{"formula": "β-cristobalite O₂Si", "sg": "Fd-3m", "xc": "hybrid DFT (HSE06)", "volume [Å^3/atom]": 16.9, "experiment": "volume 15.04 Å³/atom (diffraction)"}